* AsMgPd2 (space group Pnma, orthorhombic), (0 0 1) surface, 8.4 Å film: DFT (PBEsol) calculated band gap E_g 0.0 eV
* Ir4Pt5 (space group I4/mmm, tetragonal), (1 1 0) surface, 11.7 Å film: HSE06 hybrid DFT calculated band gap E_g 0.0 eV
* As2BeMgP2Si2 (space group C2, monoclinic): HSE06 hybrid DFT calculated band gap E_g 1.7 eV
* HfMnSb2 (space group P-3m1, trigonal), (10-10) surface, 3.4 Å film: HSE12 calculated band gap E_g 0.0 eV
* Co4Hf3Sc4Zr3 (space group P-1, triclinic): HSE06 hybrid DFT calculated band gap E_g 0.0 eV
* Cd3SSe3Zn (space group Amm2, orthorhombic): B3PW91 calculated band gap E_g 1.8 eV
* Co4Ni (space group C2/m, monoclinic), (1 0 0) surface, 10.6 Å film: vdW-DF2 calculated band gap E_g 0.0 eV
* ClCoF (space group P21/m, monoclinic): GW (G0W0@r2SCAN) calculated band gap E_g 4.3 eV
* Al2Br4I2Sn (space group P1, triclinic): SOGGA11 calculated band gap E_g 2.7 eV
* Cu3InO8P2 (space group C2/m, monoclinic): GAM calculated band gap E_g 0.9 eV
* AgCaPb2 (space group P4/nmm, tetragonal): HSE06 hybrid DFT calculated band gap E_g 0.0 eV
* Hf3ZrSe4H8 (space group R3m): r2SCAN0 calculated band gap E_g 1.8 eV
* CoNb2Rh (space group P4/mmm, tetragonal), (1 1 0) surface, 7.9 Å film: HSE06 hybrid DFT calculated band gap E_g 0.0 eV
* MgCdHgZnS4 (space group I-4): SOGGA calculated band gap E_g 1.3 eV
* NaIrS2 (space group P-3m1): r2SCAN meta-GGA calculated band gap E_g 1.4 eV
* AlCo2W (space group P4/mmm, tetragonal), (1 1 0) surface, 3.8 Å film: HSE06 hybrid DFT calculated band gap E_g 0.0 eV
* H4NI (space group P4/nmm): r2SCAN0 calculated band gap E_g 5.8 eV
* AgAuHg2S2 (space group P-1): HSE03 calculated band gap E_g 1.4 eV
* Y2RhAl4Ge2 (space group I4/mmm), (101) surface, 8.1 Å film: r2SCAN+rVV10 calculated band gap E_g 0.0 eV
* GaPd4Y5 (space group P4/mmm, tetragonal): r2SCAN+SOC calculated band gap E_g 0.0 eV
* FLaO3Se (space group P21/m, monoclinic): HSE06 hybrid DFT calculated band gap E_g 5.8 eV
* AlAuTi (space group F-43m, cubic), (1 1 0) surface, 8.5 Å film: r2SCAN+SOC calculated band gap E_g 0.0 eV
* δ-Al3Ni2: HSE12 calculated band gap E_g 0.0 eV
* trigonal Cl6InNa3 (space group P-31c, trigonal), (0001) surface, 18.5 Å film: HSE06 hybrid DFT calculated band gap E_g 5.2 eV
* Mn4NbP2 (space group P42/mnm, tetragonal), (0 0 1) surface, 3.6 Å film: HSE06 hybrid DFT calculated band gap E_g 0.0 eV
* AsCo2LaN (space group Cmcm, orthorhombic), (1 0 0) surface, 7.5 Å film: HSE06 hybrid DFT calculated band gap E_g 0.0 eV [expt.: bulk AsCo2LaN (Cmcm): band gap = 0 eV (metallic, no gap)]
* Ca3In4Ni4 (space group I-43m, cubic), (0 0 1) surface, 3.8 Å film: HSE06 hybrid DFT calculated band gap E_g 0.0 eV
* NbPtSi (space group Pnma): HSE06 hybrid DFT calculated band gap E_g 0.0 eV
* In3Pd2PtY3 (space group P-62m, hexagonal), (10-10) surface, 13.1 Å film: r2SCAN meta-GGA calculated band gap E_g 0.0 eV
* CdMgSSe (space group Pmc21, orthorhombic): DD-RSH-CAM calculated band gap E_g 3.4 eV
* TaNbSn (space group I4mm), (100) surface, 12.3 Å film: HSE06 hybrid DFT calculated band gap E_g 0.0 eV
* Br4CaRb2 (space group C2/m, monoclinic), (0 1 0) surface, 10.8 Å film: HSE06 hybrid DFT calculated band gap E_g 4.8 eV